According to mBJ, SnGe2SiO8 (No. 47) (-1.5% biaxial strain in the (001) plane) has a calculated smallest direct gap of 3.444 eV.
According to PBE, Ga3Al4As7 (R3m) (R3m order with 29% unlike pairs) has a volume of 23.6 Å³ per atom.
According to PBEsol, WCo3 (No. 194) (on the lattice of WRu3) has a mean distance to the nearest neighbour of 2.670 Å and a mean distance from the Co site to its 12 nearest neighbours of 2.697 Å.
According to LDA, CdI2-type MgI2 has a volume of 32.1 Å³ per atom. In the lab, it shows a volume of 34.18 Å³/atom (150 K, diffraction).
According to PBE, AlCu (No. 221) has a lattice constant a of 2.987 Å, a density of 5.642 g/cm³, a mean distance to the nearest neighbour of 2.587 Å, a shortest distance from Al to its first shell of neighbours of 2.587 Å and a longest distance from Al to its first shell of neighbours of 2.587 Å. In the lab, AlCu (η, C2/m) shows a density of 5.31 g/cm³.
At the PBE level, Ga3AlN3P (P3m1) (+0.75% biaxial strain in the (0001) plane) shows a density of states within about 0.2 eV of the Fermi level of 0.060 states/eV per atom, an energy relative to the unstrained cell of 1.268 meV/atom and a mean in-plane stress, positive in tension of 1.954 GPa.
According to MACE-MPA-0 (machine-learned potential), Mg2HfSnO6 (I4/m) has a lowest optical phonon at the zone centre (negative if imaginary) of -276.3 cm⁻¹.
According to PET-OMat-S (machine-learned potential), RuCoAl2 (Fm-3m) (-2.4% uniaxial strain along [111]) has an energy relative to the unstrained cell of 7.307 meV/atom and a uniaxial stress, positive in tension of -7.962 GPa.
According to SevenNet-l3i5+D3(BJ) (machine-learned potential), Bi2Sb4SeTe8 (Cm) (+3% biaxial strain in the (100) plane) has a volume of 32.3 Å³ per atom.
At the PET-OMAD-S (machine-learned potential) level, Lu2Sc2Si3 (No. 187) shows a volume of 24.7 Å³ per atom.
At the PET-OMat-S (machine-learned potential) level, Sb2RuFeO6 (No. 25) (remark: doubtful: it relaxed to a cell whose proportions differ from the given one's by over 8%; without LO-TO splitting) shows a top optical phonon of 723 cm⁻¹.
At the PBE+D3(BJ) level, trigonal Te (No. 152) shows a bulk modulus of 36 GPa. Experimentally, it has a bulk modulus of 24 GPa.
According to PET-OMAD-S+D3(BJ) (machine-learned potential), In2SeS (R3m) (+2.25% biaxial strain in the (0001) plane) has a volume of 26.7 Å³ per atom.
According to PBE+U, Ba2YMn4O8 (No. 65) has a largest spin moment on one atom of 4.390 μB.
At the PBE level, MgZn3O4 (Cm) (+4.5% biaxial strain in the (001) plane, other dimensions held) shows a hole mass (harmonic mean over directions) of 0.564 m_e, an energy relative to the unstrained cell of 39.05 meV/atom and a mean in-plane stress, positive in tension of 10.52 GPa.
At the optB88-vdW level, Co2GaAl (P4/mmm) shows a density of states within about 0.2 eV of the Fermi level of 0.543 states/eV per atom and a mean Fermi velocity of 2.489 10⁵ m/s.
According to PBEsol, InGaN2 (P-4m2) (remark: without LO-TO splitting) has a top optical phonon of 611 cm⁻¹.
According to r2SCAN, Ti4GaC2Bi (No. 187) has a density of states within about 0.2 eV of the Fermi level of 0.445 states/eV per atom.
At the vdW-DF-cx level, NaZnCO3F (No. 187) (at 6 GPa) shows a calculated smallest direct gap of 2.343 eV.
According to PBEsol, CdMnSeTe (Cm) has a lattice constant a of 7.398 Å, a lattice constant b of 4.348 Å, a lattice constant c of 7.526 Å, a density of 5.426 g/cm³, a mean distance to the nearest neighbour of 2.555 Å and a β of the conventional cell of 109.0 °.
At the RPBE level, Si3CO8 (No. 5) (remark: doubtful: it includes the strain energy of another functional's geometry) shows an energy of formation of -1.97 eV per atom.
According to SevenNet-0 (machine-learned potential), brookite TiO2 has a lowest optical phonon at the zone centre (negative if imaginary) of 100.8 cm⁻¹.
At the PBEsol level, wolframite-type ScTaO4 (No. 13) shows a shortest distance from Ta to another atom of 1.897 Å.
According to LDA, zinc-blende GaSb (F-43m) has a volume of 27.8 Å³ per atom.